BaPd2As2 [I4/mmm] by r2SCAN+rVV10, with independent particles => k_film(193 nm) 1.69, film refractive index at 193 nm 1.81, thickness for OD 3 at 193 nm 63 nm
D023-Ga3Zr by r2SCAN, at 300 K with vibrations => V(300 K) from r2SCAN with phonon contributions 17.27 Å3/atom
InMg2N4P [No. 7] by HSE06+D3 => theoretical band gap 3.79 eV
SrGa12O19 [P63/mmc], (10-10) surface by r2SCAN+rVV10 => surface energy σ 1.97 J/m2
InPSZn [No. 160] by strained cells' levels (r2SCAN, without spin-orbit coupling) => conduction-band deformation potential 4.4 eV
thallium copper zirconium telluride (TlCuZrTe3) [No. 63] by HSE06 => magnetic moment 0.00 μB/atom
yttrium gallium telluride (Y7Ga2Te2) [No. 44] by r2SCAN+rVV10 => V/N 27.7 Å3/atom
intermetallic LuIrSn [No. 189], element: Sn by r2SCAN, calibrated => IS (119Sn) 1.57 mm/s
magnesium chromium selenide (MgCr2Se4) [No. 12], temperature: 300 by r2SCAN => fractional four-phonon contribution to the inverse lifetime of heat-carrying phonons at 300 K from Boltzmann transport theory at the r2SCAN level 4.8 %, Λ at κ_cum/κL = 0.5 (r2SCAN phonon BTE, 300 K) 26.5 nm
LiNpSb2 [P4/nmm] by Meep, on r2SCAN => ER of the wire-grid polarizer (WGP) at 248 nm 29.5 dB, wire-grid transmittance T at λ = 248 nm 46 %
Cu6Mn9O20 [Cm] by r2SCAN+U => largest site-resolved magnetic moment 3.98 Bohr magnetons, saturation magnetisation μ_0M_s 0.92 T, ferromagnetic stabilization energy relative to the lowest competing magnetic order -38 meV per magnetic atom
titanium niobium carbide (Ti5NbC3) [No. 12], wavelength: 633, thickness: 10 by r2SCAN, from the optical spectrum => free-carrier plasma frequency ωp 2.03 eV
Ca2SiSe4 [Pnma] by HSE06 => theoretical band gap 3.46 eV
(211)-oriented intermetallic Ti6TlBi surface [No. 200] by r2SCAN => E_vac − EF 3.70 eV
intermetallic MnIr6Ga5 [No. 71] by r2SCAN => B0 243 GPa
strontium telluride (SrTe2) [No. 140] by r2SCAN => lattice contribution to the thermal conductivity at 300 K, maximized over direction (Boltzmann equation, r2SCAN functional) 1.78 W/m·K
sulvanite Cu3NbTe4 [P-43m] by r2SCAN+rVV10 => hydrostatic piezoelectric charge coefficient 0.0 pC/N, largest shear component of the piezoelectric tensor dij 3.94 pC/N, maximum thickness-shear electromechanical coupling coefficient k² 0.4 %
SrTi2O5 [Cmcm], gap: HSE06, wavelength: 589, thickness: 500 by r2SCAN => theoretical Kane energy at the minimum direct band gap 0.00 eV
erbium iridium germanide (ErIrGe) [No. 62] by r2SCAN => V/N 18.4 Å3/atom
intermetallic SrZn2Al4 [No. 65] by r2SCAN+rVV10 => V/N 19.0 Å3/atom
Cr2Se3 [P-31c] by r2SCAN => largest site-resolved magnetic moment 3.03 Bohr magnetons, saturation magnetisation μ_0M_s 0.68 T, magnitude of the spin polarization at the Fermi level 100 %, ferromagnetic stabilization energy relative to the lowest competing magnetic order 15 meV per magnetic atom; vs observed: Cr2Se3 (R-3): ordered moment 2.6 μB (for Cr, 6.5 K, quoted from the magnetic structure study of Adachi et al.)
(010)-oriented terbium(III) phosphate surface [No. 14] by r2SCAN => surface energy σ 0.72 J/m2
(01-18)-oriented GaHgSbTe surface [No. 160] by r2SCAN+rVV10 => surface energy σ 0.45 J/m2
(102)-oriented AgCu2SbSe4 surface [No. 82] by r2SCAN => surface energy σ 0.27 J/m2
magnesium nickel oxide (Mg3NiO4) [No. 221] by r2SCAN+U => lowest optical phonon frequency at Γ 226 cm-1
Mn2Ni5Ge [P4/mmm] by r2SCAN => largest site-resolved magnetic moment 3.62 Bohr magnetons, saturation magnetisation μ_0M_s 1.23 T, magnitude of the spin polarization at the Fermi level 38 %, ferromagnetic stabilization energy relative to the lowest competing magnetic order 18 meV per magnetic atom
magnesium metaborate [No. 60] by r2SCAN+rVV10 => minimum optical vibrational frequency 90 cm-1, maximum phonon frequency ω_max at Γ (with NAC) 1609 cm-1, total width of the hyperbolic bands 683 cm-1, lowest polar transverse optical phonon frequency ωTO 90 cm-1
Na4Ge2Te5 [P-1] by r2SCAN => calculated density 4.23 g cm⁻³, energy above the convex hull of competing phases -20 meV/atom, cohesive energy per atom 2.85 eV atom⁻¹
hexalithium disilicate [No. 113], start: r²SCAN by GW (G₀W₀@r2SCAN) => theoretical band gap 8.43 eV
scandium sulfide (Sc4S3) [No. 220], (100)-oriented surface by r2SCAN => surface energy σ 0.99 J/m2
intermetallic OsGa3 [No. 136], start: r²SCAN by GW (G₀W₀@r2SCAN) => theoretical band gap 1.06 eV
Ca4Ni2RuC5 [C2] by r2SCAN => magnetic moment 0.00 μB/atom